Calculated properties

ordered Ge0.4Si0.6 (C2/m, #12) by TPSS (remark: doubtful: it includes the strain energy of another functional's geometry) => energy of formation 0.02 eV/atom
GeCSi4 (P-1, #2) by PBEsol => mean electron mass 0.27 m_e
Pd-Ni-Au-In compound Pd2Ni2AuIn5 (Pm, #6), Mg substitutional on In (MgIn) (next to 1 Au, 5 In, 3 Ni and 2 Pd), 20% Mg substitution by PBE => density of states within about 0.4 eV of the Fermi level 0.448 states/eV per atom
Ga3PAs2 (P3m1) by PBEsol0 => theoretical widest gap near the Fermi level 2.051 eV, theoretical gap between filled and empty levels 2.051 eV
chalcopyrite silver gallium selenide, (110) slab, 6.3 Å thick by PBEsol+D3 => electron affinity 4.17 eV
3R-MoS2 (R3m), sheet, 4 layers by PBE+D3(BJ) (remark: doubtful) => ionization energy 5.06 eV; vs measured: MoS2 (2H monolayer, P63/mmc): ionisation energy = 6.02 eV (monolayer, UPS)
InS (P63/mmc), sheet, 2 layers by r2SCAN => electron affinity 4.51 eV
Al3NAs2 (I-4m2, #119), (100) slab, 9.4 Å thick by PBE => surface energy 0.55 J/m2
WGeSi (C2/m, #12), (001) slab, 6.1 Å thick by PBE => work function 4.77 eV
ordered Sb2S0.5SeTe1.5 (Cm, #8), 2D slab, 3 ML by PBE+D3(BJ) (remark: doubtful) => electron affinity 4.85 eV
Cd3ZnTe2Se2 (Cmm2), neutral Zn vacancy, 32-atom cell, from the pure elements by PBE => defect formation energy 2.70 eV
NaInS2 (sodium indium sulfide) (R-3m, #166) by B3LYP => theoretical band gap 3.14 eV; vs measured: band gap = 2.3 eV